Crystal; Space group; System; Theory; Volume [Å³ per atom]; observed
cubic zinc sulphide; -; -; PET-OMat-S (machine-learned potential); 20.2; volume = 19.84 Å³/atom (diffraction)
Pd (palladium); Fm-3m, No. 225; -; SevenNet-l3i5 (machine-learned potential); 15.5; volume = 14.75 Å³/atom (diffraction)
NbTaTi2N4; R3m, No. 160; -1.6% biaxial strain parallel to (0001); PET-OMAD-S (machine-learned potential); 9.8; -
B2 ZnCu; -; -; PBEsol; 12.3; volume = 12.77 Å³/atom (diffraction)